DFT results

trigonal NbTiCN (space group No. 156) by r2SCAN -> formation energy -0.88 eV atom⁻¹
alpha-Hf by r2SCAN -> room-temperature resistivity 27.4 μΩ-cm [experimental value: resistivity 35.1 μΩ cm (hcp, 298 K)]
tetragonal NbRuNiSi2 (space group No. 119) by PBEsol -> formation energy -0.54 eV atom⁻¹
hexagonal AlRhCu6 (space group No. 187) by PBEsol -> second-order elastic constant C33 307.6 GPa, second-order elastic constant C44 50.18 GPa, VRH Poisson's ratio 0.349, longitudinal sound velocity vl (polycrystalline) 5.340 km s⁻¹, polycrystalline transverse sound velocity 2.572 km s⁻¹, Debye temperature ΘD from the average sound velocity 376.2 K
B2 ScAg, uniaxial strain ∥ [001]: +3% by r2SCAN (remark: without LO-TO splitting) -> ω_max(Γ) 163 cm^-1
Ta3Ru2Al (space group P4/mmm) by PET-OMat-S (machine-learned potential) -> V/N 16.4 Å3/atom
cubic LiF (space group No. 225), biaxially strained by +2% in the (111) plane, cell otherwise fixed by PBEsol0 -> theoretical VBM–CBM gap 11.66 eV [experimental value: unstrained LiF (Fm-3m): band gap 13.6 eV (direct)]
rhombohedral ScInN2 (space group No. 166) by vdW-DF2 -> frequency of the lowest Γ-point optical mode (negative values denote imaginary frequencies) 108.7 cm^-1
zinc-blende InP (space group F-43m), +1.5% biaxial strain in the (001) plane, other dimensions held by GLLB-SC -> hole eff. mass (directional harmonic avg.) 0.159 m_0 [experimental value: unstrained InP (F-43m): hole mass 0.64 m_e (weighted average)]
monoclinic NbAs2 (space group No. 12) by PBEsol -> V/N 17.7 Å3/atom [experimental value: volume 18.01 Å³/atom (295 K, diffraction)]
CdCl2-type CdBr2 (space group No. 166), uniaxial strain ∥ [11-20]: +4.5% by r²SCAN+D3(BJ) -> V/N 29.4 Å3/atom
fcc Ir (space group No. 225) by rev-vdW-DF2 -> density of electronic states g(E) within roughly 0.2 eV on either side of the Fermi level 0.948 states/eV per atom, average Fermi velocity 7.676 10⁵ m/s, free-carrier plasma energy averaged over all directions 10.48 eV, product of resistivity and electron mean free path, averaged over directions 3.717 10⁻¹⁶ Ω m² [experimental value: Ir (Fm-3m): product of resistivity and mean free path 3.8 10⁻¹⁶ Ω m² (film, 295 K, by Fuchs' model, Fuchs-Sondheimer fit of resistivity against thickness)]
zinc blende ZnSe (space group No. 216), -1% (111) biaxial strain by HSEsol -> theoretical VBM–CBM gap 2.40 eV [experimental value: unstrained ZnSe (zincblende, F-43m): band gap 2.7 eV (298 K)]
rock salt MgS (space group No. 225) by PBEsol -> me* 0.34 m_0
rock-salt CaS (space group Fm-3m), at 4 GPa by PBEsol -> bulk modulus 78 GPa [experimental value: CaS (Fm-3m): bulk modulus 64 GPa (high-pressure equation of state)]
zinc blende CdTe, -2.4% (001) biaxial strain by PBEsol -> hole eff. mass (directional harmonic avg.) 0.133 m_0, GH 13.56 GPa, VRH-averaged elastic modulus E 36.94 GPa, ΔE vs. the undeformed cell 5.407 meV/atom, avg. in-plane stress (+ = tension) -1.032 GPa [experimental value: unstrained CdTe (F-43m): shear modulus 14 GPa (polycrystal, 298 K); unstrained CdTe (cubic, F-43m): Young's modulus 36.52 GPa; unstrained CdTe (zincblende, F-43m): hole mass 0.63 m_e (300 K)]
HfCu2In (space group Fm-3m) by PBEsol -> second-order elastic constant C44 81.48 GPa, VRH Poisson's ratio 0.324, longitudinal sound velocity vl (polycrystalline) 4.402 km s⁻¹, polycrystalline transverse sound velocity 2.245 km s⁻¹, Debye temperature ΘD from the average sound velocity 299.3 K
tetragonal TiTaNbAl5 (space group No. 123) by r2SCAN -> density of electronic states g(E) within roughly 0.2 eV on either side of the Fermi level 0.312 states/eV per atom
cubic Mg3NF3 (space group No. 221), +2.4% (111) biaxial strain by PET-OMAD-S (machine-learned potential) -> ΔE vs. the undeformed cell 9.477 meV/atom, avg. in-plane stress (+ = tension) 5.815 GPa
rhombohedral GaAlN2 (space group No. 166), with the lattice vectors of InAlN2 by PBE -> hole eff. mass (directional harmonic avg.) 0.878 m_0
orthorhombic WMoSi4 (space group No. 65) by PBEsol -> a 4.521 Å, unit-cell parameter b 7.818 Å, cell length c 4.521 Å, density ρ 8.151 g/cm3, mean nearest-neighbour (NN) spacing 2.590 Å
monoclinic BaMg2As2 (space group No. 12) by PBEsol -> GH 34.94 GPa, VRH-averaged elastic modulus E 84.70 GPa, maximum zone-centre vibrational frequency of the computational cell 296.5 cm^-1, VRH Poisson's ratio 0.212, longitudinal sound velocity vl (polycrystalline) 4.760 km s⁻¹, polycrystalline transverse sound velocity 2.877 km s⁻¹
trigonal InGaAlP3 (space group No. 156), uniaxial strain ∥ [0001]: +0.8% by r²SCAN+D3(BJ) -> me* 0.15 m_0
B2 RuAl (space group Pm-3m), at 12 GPa by PET-OMAD-S (machine-learned potential) -> V/N 12.5 Å3/atom [experimental value: RuAl (Pm-3m) at ambient pressure: volume 13.39 Å³/atom (diffraction)]
NbVRuC (space group P-6m2) by r2SCAN -> formation energy -0.40 eV atom⁻¹
hexagonal Rh3Ni (space group No. 187) by PBEsol -> density of electronic states g(E) within roughly 0.2 eV on either side of the Fermi level 1.825 states/eV per atom, average Fermi velocity 2.799 10⁵ m/s, GH 105.5 GPa, VRH-averaged elastic modulus E 280.7 GPa, second-order elastic constant C11 445.6 GPa, second-order elastic constant C12 187.0 GPa
tetragonal CaPb (space group No. 123) by PET-OMAD-S (machine-learned potential) -> GH 18.38 GPa, VRH-averaged elastic modulus E 46.05 GPa, maximum zone-centre vibrational frequency of the computational cell 184.8 cm^-1, VRH Poisson's ratio 0.253, longitudinal sound velocity vl (polycrystalline) 2.784 km s⁻¹, polycrystalline transverse sound velocity 1.602 km s⁻¹
hexagonal LaGa2 (space group No. 191) by PET-OMAD-S (machine-learned potential) -> bulk modulus 67 GPa
trigonal Mg3Bi2 by PET-OMAD-S (machine-learned potential) -> GH 16.32 GPa, VRH-averaged elastic modulus E 42.95 GPa, second-order elastic constant C11 63.65 GPa, second-order elastic constant C12 33.36 GPa, second-order elastic constant C13 23.52 GPa, second-order elastic constant C33 62.35 GPa [experimental value: shear modulus 13.4 GPa (resonant ultrasound spectroscopy), Young's modulus 36 GPa (by resonant ultrasound spectroscopy)]
monoclinic Na (space group No. 12) by PET-OMAD-S (machine-learned potential) -> V/N 36.4 Å3/atom [experimental value: Na (Im-3m): volume 39.49 Å³/atom (293 K, diffraction)]
trigonal Zr2VCN2 (space group No. 156) by PBEsol -> second-order elastic constant C33 453.5 GPa, second-order elastic constant C44 194.7 GPa, free-carrier plasma energy averaged over all directions 4.393 eV, free-carrier plasma energy in the ab plane 4.500 eV, c-axis Drude plasma frequency 4.170 eV, product of resistivity and electron mean free path, averaged over directions 12.44 10⁻¹⁶ Ω m²
epsilon-ZrH2, uniaxial strain ∥ [100]: -3.6% by PBE -> V/N 9.2 Å3/atom [experimental value: unstrained ZrH2 (I4/mmm): volume 9.09 Å³/atom (diffraction)]